compound & space group & system & theory & remark & result & measured \\
\hline
Ga4TeSe2S & Cm & +2.4% biaxial strain in the (001) plane, other dimensions held & HSE06@PBE & - & calculated band gap 1.08 eV & - \\
Cu$_{5}$AgSb$_{2}$ & Amm2 & -2% biaxial strain parallel to (001) & DFT (PBE) & - & electronic density of states near the Fermi level (within about 0.2 eV) 0.256 states/eV per atom; strain energy 4.063 meV/atom; average in-plane stress (σ$_{xx}$ + σ$_{yy}$)/2 (tensile > 0) -2.067 GPa & - \\
B1 indium monoselenide & - & - & PBE+D3(BJ) & - & electronic density of states near the Fermi level (within about 0.2 eV) 0.493 states/eV per atom; ⟨v$_{F}$⟩ 8.489 10⁵ m/s; G$_{VRH}$ 14.50 GPa; Hill Young's modulus E$_{H}$ 40.08 GPa; ΔE relative to P$\bar{6}$m2 23.89 meV/atom & - \\
MgSnO2 & P4mm & at 4 GPa & PBE+D3(BJ) & - & average volume per atom 15.1 Å3/atom & - \\
MnCl2 & C2/m & -3% biaxial strain in the (001) plane, other dimensions held & DFT-LDA & doubtful & orientationally averaged effective hole mass (harmonic average) 1.361 m_0 & - \\
VTiZrN$_{3}$ & P$\bar{3}$m1 & ordering with P$\bar{3}$m1 symmetry, 0% of pairs unlike & rev-vdW-DF2 & doubtful: it includes the strain energy of another functional's geometry & total energy with respect to the P3m1-ordered phase 0.891 meV/atom & - \\
RePdAs & P-62m & - & MACE-MPA-0 (machine-learned potential) & doubtful: it relaxed to a cell whose proportions differ from the given one's by over 8% & heat of formation 0.28 eV atom⁻¹ & - \\
HfMg$_{4}$SiO$_{8}$ & F$\bar{4}$3m & - & DFT (PBEsol) & - & heat of formation -2.96 eV atom⁻¹ & - \\
ReMo$_{2}$WS$_{8}$ & Pmm2 & -0.75% strain applied along the [001] axis & optB88-vdW & - & average volume per atom 18.3 Å3/atom & - \\
Pb$_{4}$BeSSe$_{4}$ & I4mm & - & rev-vdW-DF2 & - & average electron effective mass 0.35 m_0 & - \\
Pt$_{2}$SrAs$_{2}$ & P4/nmm & - & revPBE & - & electronic density of states near the Fermi level (within about 0.2 eV) 0.560 states/eV per atom & - \\
SrCa2F6 & P-3m1 & -3.6% biaxial strain in the (0001) plane & DFT (PBEsol) & - & lowest optical phonon frequency at Γ (imaginary shown as negative) 97.91 cm^-1; mean high-frequency relative permittivity 2.341 & - \\
SnCaO$_{2}$Se & Amm2 & under 10 GPa & vdW-DF-cx & - & average volume per atom 16.3 Å3/atom & - \\
HfGeO$_{4}$ (hafnium germanate) & P$\bar{4}$m2 & - & DFT (PBE) & doubtful & orientationally averaged effective hole mass (harmonic average) 1.673 m_0 & - \\
zinc-blende silicon carbide & - & -1.2% strain applied along the [001] axis & EDIP (force field) & - & average volume per atom 10.3 Å3/atom & unstrained SiC (F-43m): volume 10.35 Å³/atom (diffraction) \\
wolframite nickel tungstate & - & +2% strain applied along the [100] axis & r2SCAN meta-GGA & not the ground state & distance from O to its farthest first-shell neighbor 2.121 Å; strain averaged over the two transverse directions -0.590 % & - \\
GaSbSe$_{2}$Te & - & sheet, +1.5% equibiaxial in-plane strain & HSE06@PBE & doubtful & IP 5.61 eV & - \\
SnGeO$_{2}$ & P4/nmm & +1.5% biaxial strain parallel to (001) & HSE06@PBE & - & calculated band gap 1.73 eV & - \\
TiWO5 & I4mm & - & PET-MAD-S 1.6 (machine-learned potential) & - & lowest optical phonon frequency at Γ (imaginary shown as negative) -176.7 cm^-1 & - \\
TiZrSr$_{2}$O$_{6}$ & P4/mmm & under 10 GPa & PET-OMat-S (machine-learned potential) & without LO-TO splitting & maximum zone-center phonon frequency (no LO-TO splitting) 866 cm^-1 & - \\
ScYN$_{2}$ & P4/mmm & sheared by +5.4% between the [001] and [110] axes & PBE0 & doubtful: the step to a band edge, which was taken from another method's bands, may not hold here & calculated minimum direct energy gap 1.563 eV & - \\
ordered Ba0.5Ca0.5HfO3 & P4/mmm & P = 10 GPa & HSE06@PBE & - & calculated band gap 5.53 eV & - \\
La$_{2}$O$_{3}$ (lanthana) & P6/mmm & +1% biaxial strain parallel to (0001) & DFT (PBE) & - & average volume per atom 23.7 Å3/atom & unstrained La2O3 (Ia-3): volume 18.62 Å³/atom (diffraction) \\
Zr$_{3}$HfCN$_{3}$ & P3m1 & sheared by +0.75% between the [1$\bar{1}$00] and [0001] axes & SCAN & - & electronic density of states near the Fermi level (within about 0.2 eV) 0.254 states/eV per atom & - \\